Simulation summary

crystal	symmetry	case	functional	remark	result	experiment
rokühnite (H4FeO2Cl2)	-	-	PBE+U	-	maximum site-projected spin moment 3.611 Bohr magnetons	-
TiVO4	P2_1/c	-	hybrid DFT (HSE06)	-	maximum site-projected spin moment 0.811 Bohr magnetons	-
NiCoIn	P6_3/mmc	P = 4 GPa	DFT-PBE	doubtful	maximum site-projected spin moment 0.710 Bohr magnetons	-
Cs2KCoF5	P4/mbm	-	DFT (r2SCAN)	-	maximum site-projected spin moment 2.710 Bohr magnetons	-
CaFeOS	Cmc2_1	P = 4 GPa	PBE0	-	maximum site-projected spin moment 3.397 Bohr magnetons	-
VMoO5	-	sheet	HSE03	doubtful	maximum site-projected spin moment 0.643 Bohr magnetons	-
RbNiP3O9	P-6c2	-	DFT (r2SCAN)	-	maximum site-projected spin moment 1.770 Bohr magnetons	-
lithium ferrophosphate (LiFePO4)	I-4	ferromagnetic	HSEsol	-	maximum site-projected spin moment 3.622 Bohr magnetons	LiFePO4 (olivine, orthorhombic, Pnma): ordered moment = 4.09 μB (for Fe, quoted from earlier work)
weberite-type Na2NiAlF7	-	+3.6% shear, axes [100] and [001]	DFT-PBEsol	-	maximum site-projected spin moment 1.648 Bohr magnetons; elastic strain energy 1.473 meV per atom; shear stress component 1.108 GPa	unstrained Na2NiAlF7 (phase not stated): ordered moment = 1.1 μB (for Ni, 4.2 K, neutron diffraction)
CrVO3	R32	+2% biaxial strain in the (0001) plane	PBE0	-	maximum site-projected spin moment 2.858 Bohr magnetons	-
Ni4TiSiO8	F-43m	in the Ni4TiGeO8 lattice	RPBE	-	maximum site-projected spin moment 1.567 Bohr magnetons	-
Li3CuNi4O8	C2/m	-	DFT (r2SCAN)	-	maximum site-projected spin moment 1.520 Bohr magnetons	-
chromium thiobromide (CrSBr)	Pmmn	P = 4 GPa	rev-vdW-DF2	-	maximum site-projected spin moment 2.855 Bohr magnetons	CrSBr (orthorhombic FeOCl-type, Pmmn) at ambient pressure: ordered moment = 3.09 μB (for Cr, 1.8 K, neutron powder diffraction)
Ca2MgMn2O7	I4/mmm	-	DFT (r2SCAN)	-	maximum site-projected spin moment 2.710 Bohr magnetons	-
Na2MnCl4	Pbam	ferromagnetic	PBEsol+U	-	maximum site-projected spin moment 4.476 Bohr magnetons	-
Mn2STe	Pm	-0.75% [100] uniaxial strain	hybrid DFT (HSE06)	-	maximum site-projected spin moment 4.271 Bohr magnetons	-
Ni7Ag2Cu19	P4/mmm	-	DFT-PBE	-	maximum site-projected spin moment 0.000 Bohr magnetons	-
LiFeTiO4	C2	-	DFT (r2SCAN)	-	maximum site-projected spin moment 3.973 Bohr magnetons	-
Li14MnCoO9	P3	-	PBE+U	-	maximum site-projected spin moment 4.450 Bohr magnetons	-
Mn2BiCl	P-6m2	-	PBE+U	-	maximum site-projected spin moment 4.519 Bohr magnetons	-
Li4Mn4PAs3	P4mm	-	DFT (r2SCAN)	-	maximum site-projected spin moment 3.546 Bohr magnetons	-
CoBrCl	-	2D form, biaxial in-plane strain ε = +0.5%	DFT-PBEsol	-	maximum site-projected spin moment 2.436 Bohr magnetons; elastic strain energy 0.313 meV per atom; mean in-plane 2D stress (positive = tensile) 0.272 N/m	-
CuFeC2O6	R-3	-	DFT-PBE	-	maximum site-projected spin moment 3.814 Bohr magnetons	-
La2NiGeO6	P4/mmm	-	AM05	doubtful	maximum site-projected spin moment 0.398 Bohr magnetons	-
SrYNiO4	Pnma	-	PBE+U	-	maximum site-projected spin moment 1.330 Bohr magnetons	-
K2MnCrF7	Imma	-	PBE+U	-	maximum site-projected spin moment 4.670 Bohr magnetons	-
Lu3Co6Ge2	Im-3m	-	DFT-PBE	-	maximum site-projected spin moment 0.690 Bohr magnetons	-
CuCoCrO4	Cmcm	-	DFT (r2SCAN)	-	maximum site-projected spin moment 2.600 Bohr magnetons	-
FeMn2Pb2O8	P2_1/m	-	PBE+U	-	maximum site-projected spin moment 3.700 Bohr magnetons	-
Li2Cr3VO8	C2/m	-	DFT (r2SCAN)	-	maximum site-projected spin moment 2.820 Bohr magnetons	-
iron thiophosphate (FePS3)	C2/m	+0.75% isotropic strain within the (001) plane	DFT (LDA)	-	maximum site-projected spin moment 3.504 Bohr magnetons	unstrained FePS3 (monoclinic layered, C2/m): ordered moment = 4.52 μB (single crystal, for Fe, 2 K, single-crystal neutron diffraction)
MnAlF5	Cmcm	-	DFT (r2SCAN)	-	maximum site-projected spin moment 4.640 Bohr magnetons	MnAlF5 (phase not stated): ordered moment = 4.05 μB (for Mn, 1.2 K)